First-principles data

DFT-PBEsol run on PdS (space group P42/mmc) finished: elastic constant C44 = 12.93 GPa, Poisson's ratio (Hill average) = 0.417, longitudinal speed of sound in a polycrystal = 4.780 km/s, transverse speed of sound in a polycrystal = 1.803 km/s, elastic Debye temperature = 230.4 K
DFT-PBEsol run on SrGaSiH (space group P3m1), +3.6% biaxial strain in the (0001) plane finished: elastic constant C44 = 41.79 GPa, energy relative to the unstrained cell = 22.62 meV/atom, mean in-plane stress, positive in tension = 5.264 GPa, Poisson's ratio (Hill average) = 0.143, longitudinal speed of sound in a polycrystal = 4.827 km/s, transverse speed of sound in a polycrystal = 3.116 km/s
PET-OMAD-S (machine-learned potential) run on CaGaSnH (space group P3m1) finished: elastic constant C44 = 27.38 GPa, highest zone-centre vibration of the computed cell = 1253 cm⁻¹, Poisson's ratio (Hill average) = 0.264, longitudinal speed of sound in a polycrystal = 4.016 km/s, transverse speed of sound in a polycrystal = 2.274 km/s, elastic Debye temperature = 279.9 K
SevenNet-0 (machine-learned potential) run on Hf2CO (space group P-3m1) finished: elastic constant C44 = 53.74 GPa, Poisson's ratio (Hill average) = 0.331, longitudinal speed of sound in a polycrystal = 4.621 km/s, transverse speed of sound in a polycrystal = 2.324 km/s, elastic Debye temperature = 336.2 K
EAM (force field) run on CuTaW2 (space group P4mm) (remark: doubtful: it relaxed to a cell whose proportions differ from the given one's by over 8%) finished: elastic constant C44 = 113.8 GPa, Poisson's ratio (Hill average) = 0.300, longitudinal speed of sound in a polycrystal = 4.534 km/s, transverse speed of sound in a polycrystal = 2.425 km/s, elastic Debye temperature = 323.2 K
PET-OMAD-S (machine-learned potential) run on Os (space group P63/mmc), at 3 GPa finished: elastic constant C44 = 215.6 GPa, Poisson's ratio (Hill average) = 0.240, longitudinal speed of sound in a polycrystal = 5.576 km/s, transverse speed of sound in a polycrystal = 3.259 km/s, elastic Debye temperature = 449.0 K [measured: Os (P63/mmc) at ambient pressure: C44 = 259.2 GPa (single crystal, 300 K), longitudinal speed of sound = 5750 m/s (polycrystal, 293 K), Debye temperature = 500 K (low-temperature value); Os (hcp, P63/mmc) at ambient pressure: Poisson's ratio = 0.25, transverse speed of sound = 3340 m/s]
PET-OMat-S (machine-learned potential) run on AuAg2In (space group P-6m2) finished: elastic constant C44 = 30.49 GPa, Poisson's ratio (Hill average) = 0.403, longitudinal speed of sound in a polycrystal = 2.894 km/s, transverse speed of sound in a polycrystal = 1.165 km/s, elastic Debye temperature = 146.1 K
PET-OMAD-S (machine-learned potential) run on stannite Cu2ZnGeS4 (space group I-42m) finished: elastic constant C44 = 46.99 GPa, Poisson's ratio (Hill average) = 0.324, longitudinal speed of sound in a polycrystal = 5.298 km/s, transverse speed of sound in a polycrystal = 2.703 km/s, elastic Debye temperature = 343.0 K [measured: Debye temperature = 340 K (polycrystal, from elastic constants, from ultrasonic pulse-echo speeds of sound)]
PET-OMAD-S (machine-learned potential) run on ordered Hg0.5Zn0.5S (space group R3m) finished: elastic constant C44 = 21.11 GPa, Poisson's ratio (Hill average) = 0.345, longitudinal speed of sound in a polycrystal = 3.926 km/s, transverse speed of sound in a polycrystal = 1.911 km/s, elastic Debye temperature = 227.8 K
PET-OMAD-S (machine-learned potential) run on BaAuAs (space group P63/mmc) finished: elastic constant C44 = 27.04 GPa, Poisson's ratio (Hill average) = 0.268, longitudinal speed of sound in a polycrystal = 3.400 km/s, transverse speed of sound in a polycrystal = 1.913 km/s, elastic Debye temperature = 212.1 K
WC run on half-Heusler TaFeSb (space group F-43m) finished: elastic constant C44 = 80.53 GPa, Poisson's ratio (Hill average) = 0.286, longitudinal speed of sound in a polycrystal = 5.217 km/s, transverse speed of sound in a polycrystal = 2.857 km/s, elastic Debye temperature = 368.4 K
DFT-PBEsol run on defect chalcopyrite ZnGa2Se4 finished: elastic constant C44 = 36.36 GPa, highest zone-centre vibration of the computed cell = 253.8 cm⁻¹, Poisson's ratio (Hill average) = 0.245, longitudinal speed of sound in a polycrystal = 3.852 km/s, transverse speed of sound in a polycrystal = 2.238 km/s, elastic Debye temperature = 258.0 K
PET-MAD-S 1.6 (machine-learned potential) run on Ti2PtAl (space group P3m1) finished: elastic constant C44 = 54.43 GPa, Poisson's ratio (Hill average) = 0.393, longitudinal speed of sound in a polycrystal = 4.524 km/s, transverse speed of sound in a polycrystal = 1.899 km/s, elastic Debye temperature = 253.7 K
PET-OMAD-S (machine-learned potential) run on Hf2NbC2N (space group P3m1) finished: elastic constant C44 = 193.4 GPa, Poisson's ratio (Hill average) = 0.231, longitudinal speed of sound in a polycrystal = 6.377 km/s, transverse speed of sound in a polycrystal = 3.773 km/s, elastic Debye temperature = 550.0 K
PET-OMAD-S (machine-learned potential) run on ilmenite-type MgGeO3 (space group R-3), at 4 GPa finished: elastic constant C44 = 89.34 GPa, Poisson's ratio (Hill average) = 0.277, longitudinal speed of sound in a polycrystal = 8.046 km/s, transverse speed of sound in a polycrystal = 4.466 km/s, elastic Debye temperature = 697.4 K [measured: MgGeO3 (ilmenite structure, R-3) at ambient pressure: longitudinal speed of sound = 7.97 km/s (polycrystal), transverse speed of sound = 4.21 km/s (polycrystal)]
DFT (LDA) run on TiNi2Al (space group Fm-3m) finished: elastic constant C44 = 108.4 GPa, Poisson's ratio (Hill average) = 0.333, longitudinal speed of sound in a polycrystal = 6.659 km/s, transverse speed of sound in a polycrystal = 3.330 km/s, elastic Debye temperature = 485.7 K [measured: Debye temperature = 411 K (calorimetric, low-temperature specific heat)]
PET-OMAD-S (machine-learned potential) run on KYSe2 (space group R-3m) finished: elastic constant C44 = 24.87 GPa, Poisson's ratio (Hill average) = 0.242, longitudinal speed of sound in a polycrystal = 4.123 km/s, transverse speed of sound in a polycrystal = 2.405 km/s, elastic Debye temperature = 261.3 K
PET-OMAD-S (machine-learned potential) run on Ca2NCl (space group R-3m) finished: elastic constant C44 = 36.90 GPa, Poisson's ratio (Hill average) = 0.229, longitudinal speed of sound in a polycrystal = 6.316 km/s, transverse speed of sound in a polycrystal = 3.745 km/s, elastic Debye temperature = 467.6 K
PET-OMAD-S (machine-learned potential) run on rosiaite (PbSb2O6) finished: elastic constant C44 = 36.63 GPa, Poisson's ratio (Hill average) = 0.308, longitudinal speed of sound in a polycrystal = 4.738 km/s, transverse speed of sound in a polycrystal = 2.494 km/s, elastic Debye temperature = 338.6 K
DFT-PBEsol run on B2NP (space group P3m1) finished: elastic constant C44 = 167.4 GPa, Poisson's ratio (Hill average) = 0.166, Vickers hardness (empirical estimate) = 28.88 GPa, longitudinal speed of sound in a polycrystal = 12.25 km/s, transverse speed of sound in a polycrystal = 7.754 km/s, elastic Debye temperature = 1235 K
PET-OMAD-S (machine-learned potential) run on zircon-type LuPO4, at 12 GPa finished: elastic constant C44 = 69.23 GPa, Poisson's ratio (Hill average) = 0.320, longitudinal speed of sound in a polycrystal = 7.110 km/s, transverse speed of sound in a polycrystal = 3.662 km/s, elastic Debye temperature = 552.5 K [measured: LuPO4 (I41/amd) at ambient pressure: C44 = 84.6 GPa (Brillouin scattering), Poisson's ratio = 0.31 (Hill average of elastic constants measured by Brillouin scattering), longitudinal speed of sound = 6.4 km/s (as a Hill average, from the elastic constants), transverse speed of sound = 3.35 km/s (as a Hill average, from the elastic constants), Debye temperature = 495.1 K (single crystal, from elastic constants)]
PET-OMAD-S (machine-learned potential) run on ordered Sc0.5In0.25Al0.25N (space group R-3m) finished: elastic constant C44 = 96.58 GPa, Poisson's ratio (Hill average) = 0.261, longitudinal speed of sound in a polycrystal = 8.056 km/s, transverse speed of sound in a polycrystal = 4.578 km/s, elastic Debye temperature = 685.7 K
PET-OMAD-S (machine-learned potential) run on NbSiC2 (space group R3m) finished: elastic constant C44 = 45.92 GPa, Poisson's ratio (Hill average) = 0.328, longitudinal speed of sound in a polycrystal = 7.767 km/s, transverse speed of sound in a polycrystal = 3.933 km/s, elastic Debye temperature = 570.6 K
DFT-PBEsol run on NaCl-type SnSb finished: elastic constant C44 = 16.09 GPa, Poisson's ratio (Hill average) = 0.292, longitudinal speed of sound in a polycrystal = 3.719 km/s, transverse speed of sound in a polycrystal = 2.014 km/s, elastic Debye temperature = 220.0 K [measured: SnSb (rhombohedral, incommensurately modulated superlattice, R-3m): Debye temperature = 208 K (calorimetric, specific heat)]
PET-OMat-S (machine-learned potential) run on TaMoN2 (space group P-6m2) finished: elastic constant C44 = 162.1 GPa, Poisson's ratio (Hill average) = 0.278, longitudinal speed of sound in a polycrystal = 7.069 km/s, transverse speed of sound in a polycrystal = 3.919 km/s, elastic Debye temperature = 592.4 K
DFT-r2SCAN run on B2 ScCd (space group Pm-3m) finished: elastic constant C44 = 63.43 GPa, Drude plasma energy (mean over directions) = 4.390 eV, resistivity times mean free path, ρλ (mean over directions) = 11.85 10⁻¹⁶ Ω m², Poisson's ratio (Hill average) = 0.283, longitudinal speed of sound in a polycrystal = 4.537 km/s, transverse speed of sound in a polycrystal = 2.496 km/s
PET-OMAD-S (machine-learned potential) run on CaAl2Ga2 (space group P-3m1) finished: elastic constant C44 = 34.05 GPa, Poisson's ratio (Hill average) = 0.340, longitudinal speed of sound in a polycrystal = 4.431 km/s, transverse speed of sound in a polycrystal = 2.180 km/s, elastic Debye temperature = 261.1 K
MACE-MPA-0 (machine-learned potential) run on NiRuAl (space group P3m1) finished: elastic constant C44 = 83.45 GPa, Poisson's ratio (Hill average) = 0.311, longitudinal speed of sound in a polycrystal = 6.290 km/s, transverse speed of sound in a polycrystal = 3.292 km/s, elastic Debye temperature = 466.9 K
DFT-PBEsol run on Li3Sb (space group Fm-3m) finished: elastic constant C44 = 50.48 GPa, Poisson's ratio (Hill average) = 0.179
PET-OMAD-S (machine-learned potential) run on CaAl2Si2-type BaCd2As2 (space group P-3m1) finished: elastic constant C44 = 23.51 GPa, Poisson's ratio (Hill average) = 0.267, longitudinal speed of sound in a polycrystal = 3.585 km/s, transverse speed of sound in a polycrystal = 2.023 km/s, elastic Debye temperature = 223.9 K
DFT-PBEsol run on CaWO4 (space group I41/a) finished: elastic constant C44 = 28.05 GPa, Poisson's ratio (Hill average) = 0.343, longitudinal speed of sound in a polycrystal = 4.389 km/s, transverse speed of sound in a polycrystal = 2.144 km/s, elastic Debye temperature = 306.2 K [measured: C44 = 34 GPa (single crystal, 293 K), Poisson's ratio = 0.293 (tetragonal, 295 K, Hill average of single-crystal elastic constants), longitudinal speed of sound = 4.553 km/s (tetragonal, 295 K, Hill average of measured adiabatic single-crystal elastic constants), transverse speed of sound = 2.472 km/s (tetragonal, 293 K, Hill average of single-crystal elastic constants), Debye temperature = 349.1 K (tetragonal, 293 K, from elastic constants, Hill average of measured adiabatic single-crystal elastic constants)]
PET-MAD-S 1.6 (machine-learned potential) run on ordered Mg0.5Cd0.5Se (space group P-4m2) finished: elastic constant C44 = 24.91 GPa, Poisson's ratio (Hill average) = 0.341, longitudinal speed of sound in a polycrystal = 3.985 km/s, transverse speed of sound in a polycrystal = 1.960 km/s, elastic Debye temperature = 217.1 K